Computed values

Calculations on SrGaC3 (space group P6/mmm) with r2SCAN, with faces that a learned potential relaxed and DFT didn't yield a 5 nm particle formation energy from slabs optimized with a machine learning potential rather than DFT of -0.125 eV/atom.

With a calculation of effective masses (r2SCAN on HSE06+D3's structure, without spin-orbit coupling), we obtain for Pb3(AsO4)Br3 (space group R3m) an average hole effective mass of 3.29 m_0, an electron density-of-states effective mass of 4.04 m_0, an electron effective mass in the lightest direction of 1.16 m_0, a m*_e along the heaviest axis of 2.00 m_0, an energy of the next band above the CBM at the same k-point, relative to the CBM of 0.26 eV and a hole DOS mass of 7.44 m_0.

Calculations on the (100) surface of LiZnTa4O12 (space group Cmmm) with r2SCAN meta-GGA yield an E_vac − E_VBM of 7.16 eV.

Calculations on wurtzite BP with r2SCAN+rVV10 yield a formation enthalpy of -0.48 eV/atom. Measurements on BP (phase not stated) find a formation enthalpy of -27.6 kcal/mol (298 K, crystalline, fluorine bomb calorimetry).

Calculations on Ga3InSb4 at +1.4% strain with VASP (mBJ) yield a spontaneous radiative recombination coefficient B of 0.275 10⁻¹⁰ cm³/s, a log₁₀ C_hhe (direct) of -25.96 cm⁶/s and a valley offset ΔE from Γ to the lower of X and L of 0.379 eV.

With r2SCAN meta-GGA, we obtain for beta-YF3 a volume per atom of 12.0 Å3/atom. Experimentally, it has a volume of 11.96 Å³/atom (diffraction).

Calculations on griceite (LiF) with r2SCAN meta-GGA yield a formation enthalpy of -3.18 eV/atom. When it is measured, the formation enthalpy is -616.9 kJ/mol, or -3.197 eV/atom (298 K, NIST-JANAF thermochemical tables).

With r2SCAN+rVV10, we obtain for Ba2Bi2O5 (space group Pbam) a net magnetic moment μ of 0.00 Bohr magnetons per atom.